Volume, by material and method

zinc-blende AgI
- calculated, PBEsol: 33.51 Å³/atom
- calculated, PBE+D3: 34.37 Å³/atom
- calculated, PBE: 36.39 Å³/atom
- calculated, HSE06: 36.34 Å³/atom
- calculated, r2SCAN: 35.55 Å³/atom
- calculated, PBE0: 36.27 Å³/atom
- calculated, LDA: 32.02 Å³/atom
- calculated, PET-OMAD-S (machine-learned potential): 33.75 Å³/atom
- expt.: 34.31 Å³/atom (diffraction)

Na4Mn2(P2O7)F6 (P2/c)
- calculated, r2SCAN+U: 12.11 Å³/atom
- expt.: 12.12 Å³/atom (100 K, diffraction)

La3BC2Br2 (Pnma)
- calculated, r2SCAN: 22.3 Å³/atom
- expt.: 22.01 Å³/atom (diffraction)

Na4Al3Ge3O12Cl (P-43n)
- calculated, r2SCAN: 16.01 Å³/atom
- expt.: 16.08 Å³/atom (diffraction)

PtH14C10O4 (P-1)
- calculated, rVV10: 9.159 Å³/atom
- calculated, r2SCAN+D3(BJ): 9.115 Å³/atom
- calculated, r2SCAN+rVV10+SOC: 9.002 Å³/atom
- calculated, PET-OMat-S+D3(BJ) (machine-learned potential): 9.279 Å³/atom
- calculated, r2SCAN+D3(BJ)-ATM+SOC: 9.238 Å³/atom
- calculated, HSE06+D3: 9.349 Å³/atom
- calculated, PET-OMAD-S+D3(BJ) (machine-learned potential): 8.816 Å³/atom
- calculated, r2SCAN+rVV10: 8.998 Å³/atom
- expt.: 9.54 Å³/atom (200 K, diffraction)

C3H14F2N2O13S2U2 (P21)
- calculated, r2SCAN+rVV10: 10.18 Å³/atom
- expt.: 10.41 Å³/atom (150 K, diffraction)

H2O2 (P41212)
- calculated, r2SCAN+D3(BJ): 7.236 Å³/atom
- calculated, LDA: 6.305 Å³/atom
- calculated, r2SCAN+D4: 7.44 Å³/atom
- calculated, HSE06: 8.81 Å³/atom
- calculated, r2SCAN+rVV10: 7.27 Å³/atom
- calculated, SevenNet-l3i5+D3(BJ) (machine-learned potential): 7.68 Å³/atom
- calculated, rev-vdW-DF2: 7.506 Å³/atom
- expt.: 8.24 Å³/atom (diffraction)

C4H10CuIN2 (C2/m)
- calculated, r2SCAN+rVV10: 9.67 Å³/atom
- expt.: 10.32 Å³/atom (293 K, diffraction)
- expt.: 10.12 Å³/atom (150 K, diffraction)